Simulation summary

Task: estimate the rev-vdW-DF2 result for ordered In0.5Al0.5S0.25Te0.75 (P3m1).
Answer: volume per atom 31 Å^3/atom

Q: What does PET-OMAD-S (machine-learned potential) give for ordered Hg0.5Zn0.5Se0.5Te0.5 (Pmn2_1)?
A: The volume per atom is 28 Å^3/atom.

Task: estimate the BEEF-vdW result for θ-Al2O3 (C2/m) (under uniaxial strain of +2.4% in the [100] direction).
Answer: volume per atom 10 Å^3/atom
In the lab, unstrained Al2O3 (C2/m) shows a volume of 9.37 Å³/atom (diffraction).

Q: What does DFT-PBEsol give for BeGeP4SnZn (Aem2) (remark: doubtful: it relaxed to a cell whose proportions differ from the given one's by over 8%)?
A: The volume per atom is 20 Å^3/atom.

Q: What does DFT-PBEsol give for Ca2NiZn2 (Immm)?
A: The volume per atom is 21 Å^3/atom.

Q: What does DFT-r2SCAN give for Ba3PSb (Pmmn)?
A: The volume per atom is 40 Å^3/atom.

Q: What does PET-OMat-S (machine-learned potential) give for In2B2N3P (Imm2)?
A: The volume per atom is 13 Å^3/atom.

Task: estimate the DFT-PBEsol result for BiSbSeTe2 (C2).
Answer: volume per atom 31 Å^3/atom

Task: estimate the DFT-PBEsol result for Ir2NiSe4 (C2/m) (under uniaxial strain of -2.4% in the [001] direction).
Answer: volume per atom 18 Å^3/atom

Task: estimate the HISS result for NiPt2Si3 (R3m) (-1% (11-20) biaxial strain).
Answer: volume per atom 15 Å^3/atom

Task: estimate the PET-OMat-S (machine-learned potential) result for Au4B (R-3m) (-2.4% (0001) biaxial strain).
Answer: volume per atom 17 Å^3/atom

Q: What does SevenNet-l3i5 (machine-learned potential) give for ZrTiNi2Si2 (P-4m2)?
A: The volume per atom is 15 Å^3/atom.

Task: estimate the DFT-PBEsol result for AuCd2Zn3 (R-3m).
Answer: volume per atom 17 Å^3/atom

Task: estimate the PET-OMat-S (machine-learned potential) result for Al6Ni5 (Immm).
Answer: volume per atom 13 Å^3/atom

Task: estimate the PET-OMAD-S (machine-learned potential) result for AlB5N4P2 (R3).
Answer: volume per atom 9 Å^3/atom

Q: What does DFT-PBEsol give for AlLiO2 (P6_3/mmc) (12 GPa)?
A: The volume per atom is 9 Å^3/atom.
Measurements on AlLiO2 (P41212) at ambient pressure find a volume of 10.43 Å³/atom (345 K, diffraction).

Q: What does DFT-HSE06 give for Ni2P2Y (Fddd)?
A: The volume per atom is 15 Å^3/atom.

Task: estimate the DFT-PBEsol result for Hg2Mg4STe5 (P3m1) (3 GPa).
Answer: volume per atom 24 Å^3/atom

Task: estimate the PET-OMAD-S (machine-learned potential) result for ordered WGe0.5Si1.5 (Cm).
Answer: volume per atom 14 Å^3/atom

Task: estimate the DFT-PBEsol result for Bi2O3 (P31c).
Answer: volume per atom 15 Å^3/atom
Experiment gives Bi2O3 (P-421c) a volume of 16.88 Å³/atom (diffraction).

Q: What does DFT-r2SCAN give for CoCuNi (P3m1)?
A: The volume per atom is 11 Å^3/atom.

Q: What does HSEsol give for Co5Pt6 (Immm) (remark: doubtful: it relaxed to a cell whose proportions differ from the given one's by over 8%)?
A: The volume per atom is 14 Å^3/atom.

Task: estimate the DFT-r2SCAN result for FeHf2PtSb2 (I-42d) (+2.4% (001) biaxial strain).
Answer: volume per atom 20 Å^3/atom

Q: What does Tersoff (force field) give for ordered Si0.2Ge0.8 (R-3m) (1.5 GPa)?
A: The volume per atom is 22 Å^3/atom.

Task: estimate the PET-OMat-S (machine-learned potential) result for FeHf3Ir2 (P4/mmm) (+1.2% (001) biaxial strain).
Answer: volume per atom 17 Å^3/atom

Q: What does DFT-HSE06 give for CeNi (Pm-3m)?
A: The volume per atom is 19 Å^3/atom.

Q: What does DFT-HSE06 give for AsCCd2Cr4 (P-3m1) (remark: not the ground state; doubtful)?
A: The volume per atom is 13 Å^3/atom.

Task: estimate the DFT-r2SCAN result for Ni5PdSe2Te6 (R3m) (-1% (0001) biaxial strain).
Answer: volume per atom 21 Å^3/atom

Task: estimate the DFT-HSE06 result for LaO4Y2 (Cmcm).
Answer: volume per atom 15 Å^3/atom

Task: estimate the DFT-PBEsol result for LaCo4B (P6/mmm) (no spin).
Answer: volume per atom 12 Å^3/atom

Q: What does DFT-PBEsol give for PdRu8 (I4/mmm)?
A: The volume per atom is 13 Å^3/atom.

Task: estimate the DFT-r2SCAN result for Mo2WMn6Si3 (C2/m).
Answer: volume per atom 12 Å^3/atom